We ran r2SCANh on Ge8 Pb1 S32 Si7 in #81 and found that its average volume per atom is 24 A^3/atom.
When B8 Lu5 Tl4 in #166 is calculated with r2SCAN+rVV10, the average volume per atom is 16 A^3/atom.
When H6 N4 O13 in #2 is calculated with r2SCAN+rVV10, the average volume per atom is 11 A^3/atom.
When Cu2 O5 Sc2 in #33 is calculated with r2SCAN+U, the average volume per atom is 11 A^3/atom. When it is measured, the volume is 11.26 Å³/atom (diffraction).
When Al1 Cr1 S4 Zn1 in #74 is calculated with DFT (r2SCAN), the average volume per atom is 18 A^3/atom.
We ran DFT (r2SCAN) on Ba1 C9 O6 Zr12 in #63 and found that its average volume per atom is 15 A^3/atom.
When La4Rh3 in I-43d is calculated with DFT (r2SCAN), the average volume per atom is 26 A^3/atom. Measurements on it find a volume of 25.70 Å³/atom (diffraction).
When MnRh4Ga3 in Fd-3m is calculated with DFT (r2SCAN), the average volume per atom is 14 A^3/atom.
When SrHfO3 in Pnma is calculated with r2SCAN0, the average volume per atom is 14 A^3/atom.
When ordered Mg$_{0.5}$Cd$_{0.5}$Te$_{0.75}$Se$_{0.25}$ in #5 is calculated with r2SCAN+rVV10, the average volume per atom is 32 A^3/atom.
When ordered Ru$_2$ZnSn$_{0.5}$Ge$_{0.5}$ in #123 is calculated with r2SCAN+rVV10, the average volume per atom is 14 A^3/atom.
When BiIn3Te2 in I4/mmm is calculated with r2SCAN+rVV10, the average volume per atom is 30 A^3/atom.
When Al16 In14 Sb32 Sn1 Tc1 in #111 is calculated with r2SCAN+rVV10, the average volume per atom is 32 A^3/atom.
We ran DFT (r2SCAN) on Cu3 Rb1 S2 in #164 and found that its average volume per atom is 25 A^3/atom.
We ran r2SCAN+rVV10 on Al1 Bi1 C2 Cd2 Ti4 in #164 and found that its average volume per atom is 16 A^3/atom.
We ran hybrid DFT (HSE06) on wolframite-type NiMoO$_4$ in #13 and found that its average volume per atom is 11 A^3/atom.